DFT results

formula & space group & system & method & remark & result & experiment \\
\hline
InGa3S4 & P3m1 & - & vdW-DF-cx & - & theoretical Eg (direct) 1.406 eV & - \\
Zr10CrSb5 & I422 & - & PBE & - & lattice constant a 11.19 angstrom; unit-cell parameter c 5.573 angstrom & - \\
rock salt gallium(III) nitride & - & - & HSE06+D3(BJ) & - & theoretical Eg (direct) 3.623 eV & GaN (P63mc): band gap = 3.42 eV (direct) \\
In2Ga2Se3Te & P3m1 & +1.5% biaxial strain parallel to (0001), zero out-of-plane strain & PBE+D3(BJ) & - & E(ε) − E(0) 2.978 meV atom⁻¹; mean in-plane stress σ∥ (positive = tensile) 1.141 GPa & - \\
MgHgZn2O4 & Pm & - & PBEsol & - & atomic volume 13.1 A^3/atom & - \\
Fe2Co4AgSi & R-3m & - & PBEsol & - & net magnetization 1.19 Bohr magnetons per atom & - \\
SrCaCr2O4 & I4/mmm & - & PBE+U & not the ground state & electronic DOS in a window of about ±0.2 eV centered on the Fermi energy 0.054 states/eV per atom; spin polarization around the Fermi energy 50.59 %; maximum atom-resolved spin moment 3.607 μB & - \\
MgZnSi2O6 & R3 & -3.6% strain along the [11-20] axis, no transverse cell relaxation & PBEsol & doubtful & reciprocal of the direction-averaged inverse hole effective mass 2.038 m_0 & - \\
In4Se3S & P3m1 & - & PBE+D3(BJ) & - & lattice constant a 3.983 angstrom; unit-cell parameter c 16.56 angstrom; crystallographic density Dx 5.317 g cm⁻³; ⟨dNN⟩ 2.623 angstrom; shortest Se–X distance (X in the first shell) 2.644 angstrom; d_max from Se to its first coordination shell 2.647 angstrom & - \\
Mo2RuCuAl8 & Pmm2 & - & r2SCAN & - & d_max from Ru to its first coordination shell 2.781 angstrom & - \\
C40 tantalum disilicide & P6_422 & -0.75% isotropic strain within the (11-20) plane & PBEsol & - & lattice constant a 4.742 angstrom; unit-cell parameter c 6.506 angstrom; crystallographic density Dx 9.273 g cm⁻³; ⟨dNN⟩ 2.550 angstrom; shortest Si–X distance (X in the first shell) 2.533 angstrom; d_max from Si to its first coordination shell 3.313 angstrom & unstrained TaSi2 (P6222): a = 4.77, c = 6.55 Å, density = 9.1 g/cm³ (ceramic, 298 K) \\
AgCrMo2O8 & C2/c & - & PBE+U & - & theoretical gap between occupied and unoccupied bands at the sampled k-points (may overestimate the band gap, reported as 0 below 0.1 eV) 1.45 eV & - \\
ScTaSbP & P-6m2 & uniaxial strain ε = +2.4% along [1-100] & PET-OMat-S (machine-learned potential) & - & atomic volume 20.1 A^3/atom & - \\
HfWO5 & I4mm & - & PBE & doubtful & electron effective mass 0.46 m_0 & - \\
HfTiS4 & I-4m2 & - & LAK & - & atomic volume 22.9 A^3/atom & - \\
LaAlO3 (lanthanum aluminum oxide) & P3m1 & - & rSCAN & doubtful: it includes the strain energy of another functional's geometry & enthalpy of formation -3.05 eV atom⁻¹ & La2Al2O6 (R-3c): formation enthalpy = -3588 kJ/mol, or -3.7185 eV/atom (298 K) \\